* CuNb2O6, (100) thin film, ~11 Å thick, indexed on the ordered crystal's axes, outermost O replaced by Se: DFT-HSE06 vacuum work function 5.37 eV
* PbSe [#194]: PET-OMAD-S (machine-learned potential) volume per atom 28.8 Å^3/atom [lab value: PbSe (Fm-3m): volume 28.67 Å³/atom (298 K, diffraction)]
* Ag4CdHgSi2Se2Te6 [#8]: DFT-PBEsol (remark: doubtful: it relaxed to a cell whose proportions differ from the given one's by over 8%) ΔE_mix vs. P1 Ag2CdSiSeTe3 and P1 Ag2HgSiSeTe3 0.213 meV atom⁻¹
* MgCdZnO3 [#12], Y(Mg) defect, 1/6 substitution: DFT-HSE06 calculated maximum gap around the Fermi energy 1.825 eV, calculated E_LUMO − E_HOMO 0.000 eV
* TaW3Mo4 [#47], V(Mo)^0 defect (next to 8 W), 32 atoms per supercell, pure elements as reference: DFT-HSE06 (remark: doubtful: it includes the strain energy of another functional's geometry) E_f 4.29 eV
* 15R-SiC [R3m]: revPBE0 calculated maximum gap around the Fermi energy 3.593 eV, calculated E_LUMO − E_HOMO 3.593 eV [lab value: band gap 3.0 eV (15R, indirect)]
* baddeleyite-type TiO2 [P21/c], (010) surface, 7.3 Å film: DFT (LDA) electron affinity 4.21 eV [lab value: TiO2 (phase not stated): electron affinity 4.2 eV (approximate, solar cell photoanode)]
* FeCoPt [#107], (110) surface plane, 3.8-Å-thick slab: DFT-PBEsol mean nearest-neighbour distance 2.382 Å, extent of the slab's atomic coordinates along the surface normal 1.902 Å, smallest interatomic separation 2.308 Å
* Ba2CuZnO4 [P4/mmm], Sb substituting for Cu, 1 in 4: DFT-r2SCAN (remark: doubtful) substitution energy E_sub 1.00 eV
* Hf3TaAl2C2 [#156], Sc(Hf) defect (site 2 of 3), 1/12 substitution: DFT (LDA) (remark: doubtful: it includes the strain energy of another functional's geometry) substitution energy E_sub 0.54 eV
* MgScRh4 [F-43m]: r2SCAN+rVV10 density of states N(E) averaged over approximately E_F ± 0.4 eV 0.806 states/eV per atom
* TiS3 [#63], nanosheet, 2-layer: PBEsol+DMFT largest persistent d-electron local moment in the paramagnet 0.036 Bohr magnetons, maximum short-time (τ = 0) d-shell moment 1.487 Bohr magnetons
* Ti2FeIr [#123]: PET-OMat-S (machine-learned potential) volume per atom 14.1 Å^3/atom
* Na2MnGeO4 [#7], Fe(Mn) defect, 1/4 substitution: DFT-PBEsol substitution energy E_sub 1.10 eV
* PdSnSe3 [#11]: HSE12s density of states N(E) averaged over approximately E_F ± 0.2 eV 0.311 states/eV per atom
* Sc3VRu4 [P4/mmm], (110) surface, 4.4 Å film: r2SCAN+SOC density of states N(E) averaged over approximately E_F ± 0.2 eV 0.678 states/eV per atom
* PdNi4 [#12], (100) surface plane, 3.6-Å-thick slab: PBEsol+SOC vacuum work function 4.93 eV
* Sb2STe2 [#2], S(Sb)^0 defect (next to 2 S and 4 Te), 30 atoms per supercell, pure elements as reference: r2SCAN+D3(BJ) E_f 0.89 eV
* LuFe4Ge2 [P42/mnm], (100) surface, 7.0 Å film: DFT-r2SCAN magnetic moment 1.22 μB/atom
* SrInClBr2 [#11], (010) surface plane, 11.8-Å-thick slab: HSE12+SOC calculated direct gap E_g,dir 4.394 eV
* Au4Ag3Sn2 [C2/m], (110) surface, 7.7 Å film: r2SCAN+D3(BJ) density of states N(E) averaged over approximately E_F ± 0.2 eV 0.314 states/eV per atom
* Sc3ZrN4 [Cmmm], neutral N vacancy (next to 4 Sc and 2 Zr), 32-atom cell, from the pure elements: r2SCAN+D3(BJ) E_f 4.72 eV
* Cd2HgS2Te [I-4m2], (100) surface, 4.3 Å film: SevenNet-l3i5 (machine-learned potential) surface energy 0.15 J/m2
* BaSrTe2 [#160]: PET-MAD-S 1.6 (machine-learned potential) K_0 32 GPa
* YSc2Te4 [#12], (001) surface plane, 19.2-Å-thick slab: DFT (LDA) (remark: doubtful: it includes the strain energy of another functional's geometry) surface energy 0.97 J/m2
* trigonal BiF3, (0001) surface plane, 3.6-Å-thick slab: DFT (LDA) E_vac − E_VBM 8.66 eV
* Fe5Ge [P-3m1]: SOGGA density of states N(E) averaged over approximately E_F ± 0.4 eV 0.840 states/eV per atom, spin polarisation in the vicinity of the Fermi level -21.06 %, largest single-site spin moment (m_max) 2.467 Bohr magnetons
* PdTl2Cl6 [#225]: mTASK (remark: doubtful) hole conductivity effective mass (directional harmonic mean) 2.522 m0
* HfSHBr, nanosheet: DFT (LDA) (remark: doubtful) E_vac − E_VBM 6.75 eV
* YScCu2O4 [#164], (11-20) surface plane, 6.7-Å-thick slab: DFT (LDA) electron affinity 2.41 eV
* D022 TaPd3: DFT-HSE06 density of states N(E) averaged over approximately E_F ± 0.4 eV 0.277 states/eV per atom
* CdInSbS [#160], (11-20) surface plane, 11.0-Å-thick slab: PBEsol+D3(BJ) (remark: doubtful: it includes the strain energy of another functional's geometry) surface energy 0.55 J/m2